Calculated properties

Calculations on In<sub>3</sub>Pd<sub>2</sub> (No. 194) with rMS-RPBEl yield a V/N of 21.4 Å³/atom.

Experiment gives unstrained SnSe2 (P-3m1) a volume of 25.73 Å³/atom (diffraction). Calculations on tin(IV) selenide (No. 166) (uniaxial strain ∥ [11-20]: +3%) with vdW-DF-cx yield a V/N of 27.6 Å³/atom.